| Compound | Symmetry | System | Theory | Computed E_gap [eV] | measured |
|---|---|---|---|---|---|
| GaPd2Sb (100) | Pmn21 | 7.4 Å film | GGA-PBEsol | 0.00 | - |
| zinc-blende ZnS | F-43m | (110) surface, 11.4 Å film | LDA | 2.20 | bulk ZnS (sphalerite, F-43m): band gap 3.6 eV |
| CrO2 | - | (001) film, about 7 Å thick, with S for the outermost O | WC | 0.00 | - |
| Ga2PSb | Pmn21 | - | PBE+D3(BJ) | 0.00 | - |
| Pb4S3Se (11-20) | R-3m | 10.7 Å film | PBE+rVV10L | 0.21 | - |
| Sn2HfCdAu2 | R3m | - | GGA-PBE | 0.00 | - |
| beta-gallium selenide | P63/mmc | sheet, 3 layers | r²SCAN+D3(BJ) | 1.87 | GaSe (P63/mmc): band gap 3.0 eV (film, doped, 2 layers, 77 K, scanning tunnelling spectroscopy) |
| PbF2 | Fm-3m | (111) surface, 3.4 Å film | LDA | 3.49 | bulk PbF2 (CaF2 type, Fm-3m): band gap 5.0 eV (approximate) |
| As2Se3 | P21/c | - | HSEsol | 1.52 | band gap 1.8 eV |
| Ga2SeS | R3m | sheet, 2 layers | HSE06@PBE | 2.46 | - |
| BeLiAs | P4/nmm | - | HSE06@PBE | 1.67 | - |
| In2AgKSe2 (11-20) | P-3m1 | 6.1 Å film | GGA-PBE | 0.00 | - |
| Al3P2As (010) | Imm2 | 17.6 Å film | GGA-PBE | 1.00 | - |
| SnSi2Ge3 (100) | I-4m2 | 6.1 Å film, hydrogen-capped | HSE06@PBE | 1.67 | - |
| Ge2SSe | Pmc21 | sheet, 1 layer | PBE0@PBE | 2.44 | bulk Ge2SSe (alloy, Pnma): band gap 1.28 eV (optical absorption) |
| alpha-PbO2-type titanium dioxide (100) | - | 9.1 Å film | PBE0 | 4.80 | TiO2 (Pbcn): optical gap 3.18 eV (nanostructure, roughly, taken as an indirect gap, at an unstated temperature, by EELS and diffuse reflectance, on a nanocrystalline powder) |
| SnPbS2 | P4/mmm | (110) surface, 5.8 Å film | GGA-PBEsol | 1.31 | bulk SnPbS2 (Pnma): optical gap 1.05 eV |
| Zn2HgCdSe2S2 | Pm | - | PBEsol+D3 | 0.39 | - |
| NiSi | Pmmn | (100) surface, 5.9 Å film | GGA-PBE | 0.00 | bulk NiSi (Pnma): band gap 0 eV (metallic, no gap) |
| Ga2PAs | P3m1 | - | GGA-PBEsol | 0.65 | Ga2PAs (alloy, F-43m): band gap 2.0 eV (300 K) |
| TiHfSrBaO6 | Pmmm | - | HSE06 | 3.90 | - |
| rock-salt AgCl | Fm-3m | (001) surface, 11.2 Å film | HSE06@PBE | 2.59 | bulk AgCl (Fm-3m): band gap 3.33 eV |
| C3Si (11-20) | R3m | 8.5 Å film | LDA | 0.00 | - |
| sodium germanate (Na2GeO3) | Cmc21 | - | GGA-PBE | 2.98 | - |
| Mg3H2Cl4 | - | (100) film, about 7 Å thick (on the ordered crystal's own axes), with F for the outermost Cl | HSE06@PBE | 5.95 | - |
| Ge2SiCN4O2 | P1 | - | r²SCAN | 3.99 | - |
| InSc3N4 | R-3m | - | GGA-PBEsol | 0.58 | - |
| RbBF4 | Cmcm | - | HSE06@PBE | 9.74 | - |
| beta-diantimony tetroxide | - | - | GGA-PBEsol | 2.21 | SbO2 (Pna21): band gap 3.26 eV (powder, UV-vis absorption at room temperature) |
| alpha-aluminum oxide (0001) | R-3c | 4.3 Å film | HSE06@PBE | 5.07 | bulk Al2O3 (hR10, R-3c): band gap 8.7 eV (ceramic, >99% purity) |
| monoclinic AlGaO3 (001) | C2/m | 16.5 Å film | HSE06@PBE | 3.47 | AlGaO3 (alloy, R-3c): band gap 6.45 eV (film, XPS energy-loss onset) |
| Al4SiO8 | C2/m | (001) surface, 14.8 Å film | GGA-PBEsol | 2.63 | bulk Al4SiO8 (mullite, Pbam): band gap 7.7 eV (single crystal, electron energy loss) |